{"compound": "Pt2AgHg2 intermetallic", "space_group": "#139", "method": "GGA-PBEsol", "magnetic moment per atom [μB/atom]": 0.0}
{"compound": "CsK2Pd4Sn2 intermetallic", "space_group": "#42", "method": "GGA-PBEsol", "compression modulus [GPa]": 16}
{"compound": "MgAl3SnN5 (magnesium aluminum tin nitride)", "space_group": "#82", "method": "r2SCAN meta-GGA", "compression modulus [GPa]": 174}
{"compound": "CaMgCl4 (calcium magnesium chloride)", "space_group": "#10", "system": "(001)-oriented surface", "method": "r2SCAN+rVV10", "specific surface energy [J m-2]": 0.4}
{"compound": "Bi12MoSb11Te36", "space_group": "P1", "method": "r2SCAN+rVV10", "magnetic moment per atom [μB/atom]": 0.0}
{"compound": "GeHf2Te2", "space_group": "#166", "method": "r2SCAN+D4", "compression modulus [GPa]": 40}
{"compound": "PaVO5 (protactinium vanadium oxide)", "space_group": "#14", "method": "r2SCAN meta-GGA", "calculated band gap [eV]": 2.7}
{"compound": "B2MgO4", "space_group": "#4", "method": "HSE06 hybrid DFT", "calculated band gap [eV]": 8.3}
{"compound": "LiPd2O4 (lithium palladium oxide)", "space_group": "#141", "method": "r2SCAN meta-GGA", "remark": "the magnetic order is undecided", "magnetic moment per atom [μB/atom]": 0.0}
{"compound": "B8Ga23GdN32 (12-1) surface", "space_group": "#1", "method": "r2SCAN meta-GGA", "specific surface energy [J m-2]": 1.6}
{"compound": "MgSc4In5Te10 (magnesium scandium indium telluride)", "space_group": "#12", "method": "r2SCAN+rVV10", "magnetic moment per atom [μB/atom]": 0.0}
{"compound": "KAgSe (potassium silver selenide)", "space_group": "#194", "method": "r2SCAN+rVV10", "V/N [A^3/atom]": 26, "experiment": "KAgSe (P4/nmm): volume 25.84 Å³/atom (diffraction)"}
{"compound": "CuGa8Na7O48Si16 (001) surface", "space_group": "#5", "method": "r2SCAN meta-GGA", "specific surface energy [J m-2]": 1.2}
{"compound": "Na2BiCu4O8 (sodium bismuth copper oxide)", "space_group": "#11", "method": "r2SCAN meta-GGA", "V/N [A^3/atom]": 12}
{"compound": "Ga2AlN3", "space_group": "Cmc21", "method": "r2SCAN+rVV10", "shear elastic modulus [GPa]": 119, "modulus of elasticity in tension [GPa]": 299}
{"compound": "Zr9C2N4", "space_group": "P-3c1", "system": "neutral N vacancy, N-rich", "method": "r2SCAN meta-GGA", "defect formation enthalpy ΔHf [eV]": 3.8}
{"compound": "Li6MgO4 (lithium magnesium oxide)", "space_group": "#63", "method": "r2SCAN meta-GGA", "V/N [A^3/atom]": 9}
{"compound": "O6Te2Zr", "space_group": "#4", "method": "r2SCAN meta-GGA", "compression modulus [GPa]": 28}
{"compound": "K3InS3", "space_group": "C2/m", "method": "r2SCAN meta-GGA", "shear elastic modulus [GPa]": 10, "modulus of elasticity in tension [GPa]": 27}
{"compound": "BiInS3 (bismuth indium sulfide)", "space_group": "#11", "method": "r2SCAN+rVV10", "ΔHf [eV atom⁻¹]": -0.6}
{"compound": "LaHfTaO6 (lanthanum hafnium tantalum oxide)", "space_group": "#149", "system": "(0001)-oriented surface, against: SiC", "method": "HSE06, as a correction to r2SCAN", "remark": "about 2.2 eV more on a face of like energy", "E_vac − E_VBM (HSE06) [eV]": 5.90, "depth of the HSE06 conduction band minimum below the vacuum level [eV]": -0.07}
{"compound": "Y3CuO6", "space_group": "P-1", "system": "neutral O vacancy", "method": "r2SCAN meta-GGA", "change in total cell magnetization due to one vacancy [μ_B]": 2}
{"compound": "InGa3As4 (indium gallium arsenide)", "space_group": "#215", "system": "(210)-oriented surface", "method": "r2SCAN+rVV10", "specific surface energy [J m-2]": 1.0}
{"compound": "FH2InO2 (010) surface", "space_group": "#31", "method": "HSE06, as a correction to r2SCAN+rVV10", "E_vac − E_VBM (HSE06) [eV]": 8.18, "EA (HSE06, most stable surface) [eV]": 3.30}
{"compound": "Ag3AlS6Sb2 (10-11) surface", "space_group": "#148", "method": "r2SCAN+rVV10", "remark": "may be polar", "specific surface energy [J m-2]": 0.7}
{"compound": "AsO8Tl2V", "space_group": "#119", "method": "r2SCAN+rVV10", "ΔHf [eV atom⁻¹]": -1.5}
{"compound": "Ag15Co15InO38Pt2Sb", "space_group": "#143", "method": "r2SCAN+U+rVV10", "compression modulus [GPa]": 132}
{"compound": "Cs2Rh2Cu4P5 (cesium rhodium copper phosphide)", "space_group": "#139", "method": "GGA-PBEsol", "calculated band gap [eV]": 0.0}
{"compound": "BHIr", "space_group": "#47", "method": "r2SCAN meta-GGA", "magnetic moment per atom [μB/atom]": 0.0}
{"compound": "Ge2O7Tl2", "space_group": "#12", "method": "r2SCAN meta-GGA", "compression modulus [GPa]": 121}
{"compound": "TmNi2P2", "space_group": "I4/mmm", "method": "r2SCAN meta-GGA", "ΔHf [eV atom⁻¹]": -1.1}
{"compound": "Mg4Rh7As6 (magnesium rhodium arsenide)", "space_group": "#229", "method": "r2SCAN meta-GGA", "ΔHf [eV atom⁻¹]": -0.7}